Calculated properties

According to HSE06 hybrid DFT, CdSb$_2$O$_6$ (space group P-31m) has a theoretical energy gap of 3.56 eV. In the lab, it shows a band gap of 3.48 eV (powder, diffuse reflectance).

At the r2SCAN meta-GGA level, MnLiKS$_2$ (space group I-4m2) shows an enthalpy of formation of -1.39 eV atom⁻¹.